Crystal, Space group, Case, Method, V/N [Å^3/atom], measured
ordered Ge0.75Si0.25, P3m1, -, DFT (PBEsol), 22.2, -
Au3KS2, C2/m, -, DFT (r2SCAN), 26.4, -
β-MnNi, -, -, DFT (PBEsol), 11.8, volume 13.23 Å³/atom (diffraction)
HgPbTe2, P-4m2, -, PET-OMat-S+D3(BJ) (machine-learned potential), 41.1, -
Si, C2/m, -, spline MEAM (force field), 20.3, Si (Fd-3m): volume 20.02 Å³/atom (diffraction)
NiCo2RuSi8, C2/m, biaxially strained by -1% in the (100) plane, PET-OMat-S (machine-learned potential), 13.5, -
anti-CdI2-type Ti2O, P-3m1, at 4 GPa, PET-OMat-S (machine-learned potential), 12.0, -
hexagonal WO3, P6/mmm, under an applied pressure of 8 GPa, DFT (r2SCAN), 14.5, WO3 (P6/mmm) at ambient pressure: volume 14.99 Å³/atom (diffraction)